Calculated properties

Ca7Ga13Mn4 (Pm); DFT-PBE; cell parameter a: 10.78 Å; lattice parameter b: 4.408 Å; lattice constant c: 10.84 Å; β angle of the conventional unit cell: 92.20 degrees
NaFeF3 (sodium iron trifluoride) (Cmcm), AFM stacking of FM (001) layers; PBE+U; largest local magnetic moment (spin contribution): 3.640 μB [measured: NaFeF3 (Pnma): ordered moment 4.242 μB (for Fe, powder neutron diffraction)]